Simulation summary

Q: What does r²SCAN+rVV10 give for PtTe [R3̄m]?
A: The calculated electronic band gap is 0.0 eV.
When PtTe (R-3m) is measured, the band gap is 0 eV (a metal, no gap).

Q: What does hybrid DFT (HSE06) give for sodium strontium orthoborate (NaSrBO₃) [P2₁/c]?
A: The calculated electronic band gap is 5.7 eV.

Task: estimate the DFT (r2SCAN) result for Zr6PbBi [C2].
Answer: calculated electronic band gap 0.0 eV

Q: What does DFT (r2SCAN) give for NaTi₂O₄ [Fd3̄m]?
A: The calculated electronic band gap is 0.0 eV.

Task: estimate the hybrid DFT (HSE06) result for Ba3BiBr3 [Pm-3m].
Answer: calculated electronic band gap 1.5 eV

Q: What does DFT (r2SCAN) give for NbBe2 [P63/mmc]?
A: The calculated electronic band gap is 0.0 eV.
Measurements on NbBe2 (cubic, Fd-3m) find a band gap of 0 eV (a metal, no gap).

Task: estimate the hybrid DFT (HSE06) result for Ag3HgF3 [R3m].
Answer: calculated electronic band gap 2.3 eV

Q: What does DFT (PBE) give for hafnium oxide (HfO₂) [P6₃/mmc]?
A: The calculated electronic band gap is 0.9 eV.
In the lab, HfO2 (monoclinic, P21/c) shows a band gap of 5.7 eV.

Q: What does DFT (r2SCAN) give for Ba₂Mn₃As₂O₂ [I4/mmm]?
A: The calculated electronic band gap is 0.0 eV.

Task: estimate the r²SCAN+U result for Pb2FeTaO6 [Amm2].
Answer: calculated electronic band gap 2.5 eV

Task: estimate the r²SCANh result for nickel(III) oxide (Ni₂O₃) [R3̄].
Answer: calculated electronic band gap 1.9 eV

Q: What does hybrid DFT (HSE06) give for BaLu₂O₄ [Cmcm]?
A: The calculated electronic band gap is 4.5 eV.